First-principles data

Task: estimate the BEEF-vdW result for monoclinic Ag2CaSiSSe3 (space group Cm, No. 8).
Answer: cell volume per atom 26.9 Å^3/atom

Q: What does r2SCAN meta-GGA give for tetragonal AuPd4 (space group I4/mmm, No. 139)?
A: The cell volume per atom is 15.5 Å^3/atom.

Q: What does r2SCAN meta-GGA give for tetragonal ordered In0.5Al0.5Te (space group I4/mcm, No. 140)?
A: The cell volume per atom is 32.2 Å^3/atom.

Q: What does r2SCAN meta-GGA give for monoclinic ordered Hg0.6Zn0.4S0.2Te0.8 (space group Cm, No. 8)?
A: The cell volume per atom is 30.5 Å^3/atom.

Q: What does DFT-LDA give for rhombohedral CdPbSSe (space group R3m, No. 160)?
A: The cell volume per atom is 29.7 Å^3/atom.

Task: estimate the DFT (PBEsol) result for Mg2AuCu (space group Fm-3m).
Answer: cell volume per atom 16.2 Å^3/atom

Task: estimate the HSE12 result for Y2Se3 (space group P-3m1).
Answer: cell volume per atom 26.8 Å^3/atom

Task: estimate the DFT (PBEsol) result for tetragonal Au2ZnSiTe4 (space group I-42m, No. 121).
Answer: cell volume per atom 28.8 Å^3/atom

Q: What does r²SCAN+SOC give for rhombohedral V2CuC (space group R3m, No. 160)?
A: The cell volume per atom is 11.4 Å^3/atom.

Task: estimate the HISS result for tetragonal AgAu5Ga2 (space group I4/mmm, No. 139) (remark: doubtful: it relaxed to a cell whose proportions differ from the given one's by over 8%).
Answer: cell volume per atom 17.1 Å^3/atom

Q: What does HSE06+D3 give for triclinic ICl3 (iodine(III) chloride) (space group P-1, No. 2) (at 2 GPa)?
A: The cell volume per atom is 27.7 Å^3/atom.
Experimentally, ICl3 (P-1) at ambient pressure has a volume of 30.47 Å³/atom (diffraction).

Q: What does rev-vdW-DF2 give for 1T-HfSe2 (space group P-3m1) (-1% uniaxial strain along [11-20])?
A: The cell volume per atom is 24.7 Å^3/atom.

Task: estimate the r²SCAN+rVV10 result for hexagonal CrSnO2 (space group P63/mmc, No. 194) (+1.5% (11-20) biaxial strain).
Answer: cell volume per atom 13.4 Å^3/atom

Task: estimate the WC result for KLaSTe (space group R3m).
Answer: cell volume per atom 32.8 Å^3/atom

Q: What does r2SCAN meta-GGA give for tetragonal InBSb2 (space group P-4m2, No. 115) (uniaxial strain ε = -1% along [100])?
A: The cell volume per atom is 25.7 Å^3/atom.

Task: estimate the r2SCAN meta-GGA result for orthorhombic Sc2Zn (space group Cmcm, No. 63).
Answer: cell volume per atom 20.5 Å^3/atom